Calculated properties

According to PET-OMat-S (machine-learned potential), cubic Co2P [Fm-3m] (under biaxial strain of +2.25% in the (001) plane, other dimensions fixed) has an E(ε) − E(0) of 18.91 meV per atom and an average of the two in-plane principal stresses (tension taken as positive) of 10.96 GPa.

At the RPBE+D3+SOC level, trigonal GaAl2As3 [P-3m1] shows a N(E) within ~0.4 eV of E_F of 0.417 states/eV per atom.

At the DFT-PBE level, rhombohedral ordered PbGe0.5Si0.5 [R3m] shows a heat of formation of 0.23 eV/atom.

At the SevenNet-l3i5 (machine-learned potential) level, tetragonal CsBiZr2O6 [P4/mmm] shows a G_H of 66.23 GPa, a Young's modulus (Voigt–Reuss–Hill average) of 172.4 GPa, a C11 of 244.3 GPa, a C12 of 93.62 GPa, a C13 of 81.70 GPa and a C33 of 305.5 GPa.

According to PET-OMAD-S (machine-learned potential), monoclinic HfScTi2Si4 [Pm] has a lowest q = 0 optical phonon frequency ν_opt (minus sign if imaginary) of 140.0 cm^-1.

At the HSE06@PBE level, cubic ordered CsI0.5Br0.5 [Fm-3m] shows a calculated smallest direct gap of 5.328 eV.

At the DFT-PBEsol level, Ti5W3C4 [R3m] (+0.5% biaxial strain in the (0001) plane) shows a calculated bandgap of 0.00 eV.

According to DFT-PBEsol, rhombohedral VWN2 [R-3m] (in the unit cell of ZrWN2) has a N(E) within ~0.2 eV of E_F of 0.928 states/eV per atom, a mean carrier speed at the Fermi energy of 3.147 10⁵ m/s and a DOS spin polarization near E_F of 49.08 %.

According to DFT-r2SCAN, pyrite-type RuS2 [Pa-3] has a volume of 14.9 Å3/atom. Experimentally, it has a volume of 14.72 Å³/atom (diffraction).

At the revPBE level, Ti2PtPdSi4 [Pm] shows a N(E) within ~0.2 eV of E_F of 0.357 states/eV per atom.

At the DFT-PBE level, trigonal YLiOS [P3m1] shows a direction-averaged hole mass m_h (harmonic mean) of 0.862 m_e, a G_H of 26.71 GPa, a Young's modulus (Voigt–Reuss–Hill average) of 72.25 GPa, a C11 of 126.4 GPa and a C12 of 86.39 GPa.

At the DFT-r2SCAN level, cubic VNiSi [F-43m] shows a magnetic moment of 0.33 μB per atom.

At the DFT-PBEsol level, monoclinic Hf3CN2 [C2/m] (-3% (001) biaxial strain) shows a N(E) within ~0.4 eV of E_F of 0.238 states/eV per atom, an E(ε) − E(0) of 46.88 meV per atom and an average of the two in-plane principal stresses (tension taken as positive) of -22.70 GPa.

At the GFN1-xTB (tight binding) level, rhombohedral AgCuCl2 [R-3m] shows a bulk modulus K of 74 GPa.

According to DFT (LDA), tetragonal ordered Ga0.5Al0.5P [P-4m2] (remark: without LO-TO splitting) has a highest Γ-point phonon frequency of 440 cm^-1.

At the DFT (LDA) level, monoclinic SnTiI8 [P2] (remark: doubtful) shows a conduction-band effective mass of 0.93 m_e.

At the DFT-r2SCAN level, orthorhombic La2Ti2O7 [Cmc2_1] (shear strain of +1.2% between the [010] and [100] directions) (remark: doubtful) shows a direction-averaged hole mass m_h (harmonic mean) of 3.983 m_e.

According to PET-OMat-S (machine-learned potential), hexagonal Ni4CdGe [P-6m2] has a volume of 12.9 Å3/atom.

At the GFN1-xTB (tight binding) level, orthorhombic ordered W0.25Mo0.75S2 [Imm2] (+1% (010) biaxial strain) (remark: doubtful: it relaxed to a cell whose proportions differ from the given one's by over 8%) shows a direction-averaged hole mass m_h (harmonic mean) of 0.900 m_e, an E(ε) − E(0) of 2.160 meV per atom and an average of the two in-plane principal stresses (tension taken as positive) of 1.940 GPa.

According to LAK, orthorhombic Zr2Ti2NbN5 [Immm] (at 16 GPa) has a volume of 10.6 Å3/atom.

At the DFT-PBEsol level, orthorhombic Ca2HfSnO6 [Amm2] shows a volume of 13.4 Å3/atom.

According to GFN1-xTB (tight binding), orthorhombic BN [Fmm2] (+2.4% (010) biaxial strain) has an E(ε) − E(0) of 33.34 meV per atom and an average of the two in-plane principal stresses (tension taken as positive) of 22.75 GPa.

At the DFT-PBEsol level, tetragonal BaTiO3 [P4mm] (-1.5% uniaxial strain along [001]) shows a calculated smallest direct gap of 2.273 eV. As measured, unstrained BaTiO3 (tetragonal, P4mm) has a smallest direct gap of 3.13 eV (single crystal, 298 K, from k^2 extrapolation, optical absorption edge).

According to DFT-PBE, rhombohedral B6P [R-3m] has a lowest q = 0 optical phonon frequency ν_opt (minus sign if imaginary) of 328.0 cm^-1, a one-third of the trace of the high-frequency dielectric tensor of 7.526, a directionally averaged long-wavelength refractive index of 2.743 and a birefringence (n_e − n_o) of 0.000. Experimentally, B6P (R-3m) has a refractive index of 2.8 (at 589 nm, in the basal plane, 300 K).

At the DFT-PBEsol level, B2 CoAl [Pm-3m] shows a heat of formation of -0.62 eV/atom. Experimentally, it has a formation enthalpy of -26.4 kcal/mol (298 K).

According to RPBE, tetragonal CuIn4 [I4/mmm] (uniaxial ε_[100] = +3%, ε_⊥ = 0) has a calculated bandgap of 0.00 eV.

According to DFT-PBE, monoclinic GaScO3 [C2/m] has a Sc-site bond length averaged over the 6 nearest neighbours of 2.138 Å.

According to DFT-HSE06, 4H-SiC has a calculated bandgap of 3.19 eV. In the lab, it shows a band gap of 3.27 eV (4H, indirect, exciton gap).

At the PET-OMat-S (machine-learned potential) level, cubic ZrIr4Ga [F-43m] shows a lowest q = 0 optical phonon frequency ν_opt (minus sign if imaginary) of -104.1 cm^-1.

According to HSE06@PBE, monoclinic KBiZr2O6 [C2/m] (+1.5% (010) biaxial strain) has a calculated bandgap of 3.99 eV.

At the DFT-PBE level, In2AlNSb2 [I-4m2] (-3% biaxial strain in the (001) plane) shows a calculated bandgap of 0.00 eV.

According to DFT (LDA), hexagonal CaCdZn10 [P6/mmm] (ε_[11-20] = +3.6%, uniaxial) has a N(E) within ~0.4 eV of E_F of 0.328 states/eV per atom.